First-principles data

Crystal & Symmetry & expt. & Functional & Remark & Result \\
\hline
In$_2$AlP$_3$ & Imm2 & - & HSE & - & net moment 0.00 μB per atom \\
CsSc15Zr6B24Sb6N6 & P-62m & - & r²SCAN & - & volume 14.1 Å³ per atom \\
In$_3$P$_3$Se$_4$S$_8$ & C2 & - & HSE06+D3 & - & energy of formation -0.41 eV per atom \\
CoCrO$_3$ & R$\bar{3}$ & - & HSE & - & net moment 0.00 μB per atom \\
VB$_3$ & P6$_3$/mmc & - & r²SCAN & - & density 4.46 g/cm³; energy above competing phases 44 meV/atom; cohesive energy 6.32 eV/atom; states at Fermi level 0.08 per eV per atom \\
CsRb$_3$Sn$_4$I$_{12}$ & Im$\bar{3}$ & - & r2SCAN+rVV10 & - & energy of formation -1.01 eV per atom \\
Si$_2$As$_2$O$_7$ & P$\bar{1}$ & - & r2SCAN+rVV10 & - & exfoliation energy 13.8 meV/Å² \\
AgTa$_3$S$_6$ & P321 & - & r2SCAN+rVV10 & - & calculated band gap 0.00 eV \\
Sc$_2$SbSe & R$\bar{3}$m & - & GGA-PBEsol & - & density 5.50 g/cm³; energy above competing phases 28 meV/atom; states at Fermi level 0.49 per eV per atom \\
Ta$_3$GeSi$_5$(201) surface & C2 & - & r²SCAN & on (201), next to Si and Ta & energy of N2's fragments side by side in r2SCAN -1.94 eV \\
Rb5Sc5In8O21 & P1 & - & r2SCANh & - & calculated band gap 2.90 eV \\
Ba$_2$CdAs$_2$ & Pmmn & Ba2CdAs2 (Cmc21): volume = 32.18 Å³/atom (150 K, diffraction) & r²SCAN & - & volume 32.9 Å³ per atom \\